orthorhombic antimony sesquioxide (space group Pccn, No. 56) / HSE06 hybrid DFT / calculated smallest direct gap 3.25 eV / calculated electronic band gap Eg with SOC included 3.24 eV / density 5.42 g/cm³ / ΔE vs. competing phases 10 meV atom⁻¹; vs expt.: optical gap 3.32 eV (taking the transition as direct, at an unstated temperature, by diffuse reflectance, on a powder), optical gap 3.3 eV (orthorhombic), density 5.67 g/cm³ (valentinite)
TlTaCl₆ (space group C2/c, No. 15) / HSE06 hybrid DFT / calculated smallest direct gap 3.81 eV / calculated electronic band gap Eg with SOC included 3.73 eV
cadmium metasilicate (space group R3̄, No. 148) / HSE06 hybrid DFT / calculated smallest direct gap 4.33 eV / density 6.07 g/cm³ / ΔE vs. competing phases 164 meV atom⁻¹; vs expt.: CdSiO3 (P21/c): band gap 5.1 eV (powder, 10 K, synchrotron UV-VUV luminescence excitation edge), density 4.928 g/cm³
CmCl₃ (space group P6₃/m, No. 176) / r2SCAN meta-GGA / calculated smallest direct gap 3.90 eV
silver monochloride (space group Pm3̄m, No. 221) / HSE06 hybrid DFT / calculated smallest direct gap 3.68 eV; vs expt.: AgCl (phase not stated): smallest direct gap 5.46 eV (4.2 K, exciton peak plus binding energy, optical absorption)
Ar2BiScF6 (space group Fm-3m) / HSE06 hybrid DFT / calculated smallest direct gap 7.16 eV
SbI3Cl8 (space group P-1) / HSE06 hybrid DFT / calculated smallest direct gap 2.27 eV
Al₂O₂(O₂) (space group C2/m, No. 12) / HSE06 hybrid DFT / calculated smallest direct gap 6.86 eV / density 3.49 g/cm³
potassium metaniobate (space group R3, No. 146) / HSE06 hybrid DFT / calculated smallest direct gap 5.04 eV
Ca₄TiN₄ (space group P1̄, No. 2) / HSE06 hybrid DFT / calculated smallest direct gap 2.62 eV
AuAlGeSe₄ (space group Pc, No. 7) / HSE06 hybrid DFT / calculated smallest direct gap 2.18 eV / calculated electronic band gap Eg with SOC included 2.12 eV
LiCaIrH₆ (space group R3m, No. 160) / HSE06 hybrid DFT / calculated smallest direct gap 5.29 eV
lead zirconate titanate 50/50 (space group I4mm, No. 107) / HSE06 hybrid DFT / calculated smallest direct gap 3.86 eV
ordered InTe₀.₅Se₀.₅ (space group P6₃mc, No. 186) / HSE06 hybrid DFT / calculated smallest direct gap 1.21 eV / density 5.13 g/cm³ / ΔE vs. competing phases 19 meV atom⁻¹
BeIn2Si4As8 (space group I-4) / HSE06 hybrid DFT / calculated smallest direct gap 1.46 eV
In₂Sb(PO₄)₃ (space group P6₃, No. 173) / HSE06 hybrid DFT / calculated smallest direct gap 5.22 eV / calculated electronic band gap Eg with SOC included 5.14 eV
delafossite CuInO2 (space group R-3m) / HSE06 hybrid DFT / calculated smallest direct gap 2.59 eV
K₂LiTlF₆ (space group I4/m, No. 87) / r2SCAN meta-GGA / calculated smallest direct gap 4.27 eV
CrSeCl (space group Pmmn, No. 59) / HSE06 hybrid DFT / calculated smallest direct gap 1.27 eV
cinnabar (HgS) (space group P3221) / HSE06 hybrid DFT / calculated smallest direct gap 2.26 eV; vs expt.: band gap 2.0 eV
ordered Ga₀.₅Al₀.₅Se (space group R3m, No. 160) / HSE06 hybrid DFT / calculated smallest direct gap 2.38 eV
Hg₃SnF₆ (space group P2₁/c, No. 14) / HSE06 hybrid DFT / calculated smallest direct gap 3.51 eV
BaZn₂PF₃ (space group P4mm, No. 99) / r2SCAN meta-GGA / calculated smallest direct gap 2.09 eV
NaAlSiS4 (space group I222) / r2SCAN meta-GGA / calculated smallest direct gap 3.75 eV
KCuThS₃ (space group Cmcm, No. 63) / r2SCAN meta-GGA / calculated smallest direct gap 2.28 eV; vs expt.: optical gap 2.95 eV (at an unstated temperature, by optical spectroscopy)
ordered In₀.₅Al₀.₅O (space group Pbca, No. 61) / HSE06 hybrid DFT / calculated smallest direct gap 1.34 eV
monoclinic BaBiO3 (space group C2/m) / HSE06 hybrid DFT / calculated smallest direct gap 1.77 eV
InBO₂ (space group P6₃/m, No. 176) / HSE06 hybrid DFT / calculated smallest direct gap 2.47 eV
LiYS₂ (space group R3̄m, No. 166) / HSE06 hybrid DFT / calculated smallest direct gap 4.01 eV
BeAl₂S₄ (space group I4̄2m, No. 121) / HSE06 hybrid DFT / calculated smallest direct gap 4.00 eV
ThTaN3 (space group Imma) / r2SCAN meta-GGA / calculated smallest direct gap 0.90 eV
ordered MoTe₀.₅Se₁.₅ (space group P3m1, No. 156) / HSE06 hybrid DFT / calculated smallest direct gap 1.40 eV; vs expt.: MoTe0.5Se1.5 (alloy, P63/mmc): optical gap 1.42 eV (1 layer, photoluminescence peak)